DFT results

MoAg in Cmmm
functional: DFT (r2SCAN)
formation energy from the elements: 0.5 eV per atom

HgBrI in P-4m2
functional: SevenNet-l3i5+D3(BJ) (machine-learned potential)
formation energy from the elements: -0.6 eV per atom

GaInAlN3 in P4mm
functional: rev-vdW-DF2
remark: doubtful: it includes the strain energy of another functional's geometry
formation energy from the elements: -0.3 eV per atom

In2GaS3 in P-3m1
functional: PET-OMAD-S (machine-learned potential)
formation energy from the elements: -0.5 eV per atom

BaCu2Se2 in I4/mmm
functional: DFT-PBEsol
formation energy from the elements: -0.9 eV per atom

SnHgSeTe in R3m
functional: PET-OMAD-S (machine-learned potential)
formation energy from the elements: -0.2 eV per atom

Sc2Ag5Al in R-3m
functional: DFT-PBE
formation energy from the elements: -0.3 eV per atom

Ga2AlPAs2 in P3m1
functional: DFT-PBE
formation energy from the elements: -0.4 eV per atom

Co2CuAl2 in I4/mmm
functional: DFT-PBEsol
remark: doubtful: it includes the strain energy of another functional's geometry
formation energy from the elements: -0.2 eV per atom

TaWC in P3m1
functional: PET-OMAD-S (machine-learned potential)
formation energy from the elements: -0.4 eV per atom

ZrTa3Si4 in Pmm2
functional: PET-OMat-S (machine-learned potential)
formation energy from the elements: -0.3 eV per atom

MgTiO3 in Pm-3m
functional: DFT-PBE
formation energy from the elements: -2.5 eV per atom
observed: MgTiO3 (R-3): formation enthalpy -1570 kJ/mol (298 K, Kubaschewski's thermochemical tables)

TiCr2Ge6 in C222
functional: rSCAN
remark: doubtful: it includes the strain energy of another functional's geometry
formation energy from the elements: 0.0 eV per atom

MgZnSn2O6 in R3
functional: DFT (LDA)
formation energy from the elements: -2.2 eV per atom

ordered Ta0.6Nb0.4N in Cm
functional: DFT-PBEsol
formation energy from the elements: -1.4 eV per atom

EuCo6Si6 in Immm
functional: PBE+U
formation energy from the elements: -0.4 eV per atom

β-KP2BiSe6
functional: PBE+D3(BJ)
remark: doubtful: it includes the strain energy of another functional's geometry
formation energy from the elements: -0.4 eV per atom

HfZr2Fe in P4/mmm
functional: PET-OMat-S (machine-learned potential)
formation energy from the elements: -0.1 eV per atom

Pt3TeO6 in R3
functional: DFT-PBE
remark: doubtful: it includes the strain energy of another functional's geometry
formation energy from the elements: -0.2 eV per atom

LiTaO3 in Amm2
functional: DFT (r2SCAN)
formation energy from the elements: -2.8 eV per atom
observed: LiTaO3 (rhombohedral, R3c): formation enthalpy -1416 kJ/mol, or -2.935 eV/atom (powder, 298 K, oxide melt solution calorimetry with thermochemical cycle)

Sr2HfZrO6 in Amm2
functional: rVV10
formation energy from the elements: -3.5 eV per atom

CoGe in P63/mmc
functional: DFT (r2SCAN)
remark: doubtful: it includes the strain energy of another functional's geometry
formation energy from the elements: 0.0 eV per atom

Mg2LaTaO6 in C2/m
functional: DFT-PBE
remark: doubtful: it includes the strain energy of another functional's geometry
formation energy from the elements: -2.9 eV per atom

GdRh4Sn2Ge4 in I-42m
functional: PBE+U
formation energy from the elements: -0.6 eV per atom